Calculations on ZnPuF$_5$ [C2/c] with r2SCAN yield a volume of 16 Å3/atom. Calculations on Sm$_3$Os$_4$Ge$_{13}$ [Pm$\bar{3}$n] with r2SCAN yield a volume of 19 Å3/atom. With r2SCAN+rVV10, we obtain for CsLaTe$_4$ [P4/nbm] a volume of 39 Å3/atom. Calculations on Ba$_2$Ca$_3$Pd$_2$ [C2/m] with r2SCAN yield a volume of 35 Å3/atom. With r2SCAN+U, we obtain for Tl3Ni2CoF9 [P-3m1] a volume of 14 Å3/atom. Calculations on Ba$_2$AuAl$_3$ [Fmmm] with r2SCAN yield a volume of 30 Å3/atom. Calculations on Ti$_4$AlCO$_2$ [P6$_3$/mmc] with r2SCAN yield a volume of 11 Å3/atom. Calculations on TlSn$_2$VCl$_8$ [P$\bar{1}$] with r2SCAN+U+rVV10 yield a volume of 27 Å3/atom. With r2SCAN, we obtain for UCr$_5$P$_3$ [P2$_1$/m] a volume of 14 Å3/atom. With r2SCAN, we obtain for Y$_3$BS$_6$ [Cmc2$_1$] a volume of 22 Å3/atom. With r2SCAN, we obtain for BaSr$_2$Ga$_4$ [Immm] a volume of 30 Å3/atom. Calculations on AgCu2TeSe4 [I-42m] with r2SCAN+rVV10 yield a volume of 24 Å3/atom. With r2SCAN, we obtain for PtCu2Zn [I-4m2] a volume of 13 Å3/atom. Calculations on C3H10Cu2N14 [P-1] with r2SCAN+rVV10 yield a volume of 10 Å3/atom. In the lab, it shows a volume of 10.61 Å³/atom (293 K, diffraction). With r2SCAN, we obtain for Sc$_6$CuZn$_3$ [P2$_1$/m] a volume of 19 Å3/atom. Calculations on CsAcSe$_2$ [R$\bar{3}$m] with r2SCAN+rVV10 yield a volume of 38 Å3/atom. Calculations on Li$_3$PmTm$_2$Te$_6$ [C2/m] with r2SCAN+rVV10 yield a volume of 28 Å3/atom. With r2SCAN, we obtain for NiSn$_2$ [Cmce] a volume of 19 Å3/atom. With r2SCAN+rVV10, we obtain for K2Ag2PuSe4 [C2/m] a volume of 26 Å3/atom. With r2SCAN+U, we obtain for LiNiF4 [P21/c] a volume of 10 Å3/atom. Calculations on CeTe$_2$Br$_2$ [C2/m] with r2SCAN+rVV10 yield a volume of 35 Å3/atom. Calculations on La$_{12}$Co$_7$Al [R$\bar{3}$] with r2SCAN yield a volume of 28 Å3/atom. With r2SCAN, we obtain for GaSbO4 [I41md] a volume of 11 Å3/atom. With r2SCAN, we obtain for NaCuSe [P4/nmm] a volume of 19 Å3/atom. As measured, it has a volume of 19.11 Å³/atom (diffraction). With r2SCAN+rVV10, we obtain for orthorhombic C5H8LiNO4 [P212121] a volume of 8 Å3/atom. Experimentally, C5H8LiNO4 (P212121) has a volume of 8.83 Å³/atom (299 K, diffraction). Calculations on C$_{10}$H$_{11}$NO$_3$S [P$\bar{1}$] with r2SCAN+rVV10 yield a volume of 9 Å3/atom. Calculations on triclinic MoTiAgO6 [#1] with r2SCAN yield a volume of 12 Å3/atom. With r2SCAN, we obtain for LaAu$_3$In$_4$ [P4/mmm] a volume of 24 Å3/atom. With r2SCAN, we obtain for CaLaYAg [P4mm] a volume of 31 Å3/atom. Calculations on Pd2ZrAl [P63/mmc] with r2SCAN yield a volume of 17 Å3/atom. With r2SCAN, we obtain for Hf$_3$Pt$_4$Sb$_4$ [I$\bar{4}$2m] a volume of 23 Å3/atom. With r2SCAN, we obtain for SrThV$_2$O$_8$ [I$\bar{4}$m2] a volume of 15 Å3/atom.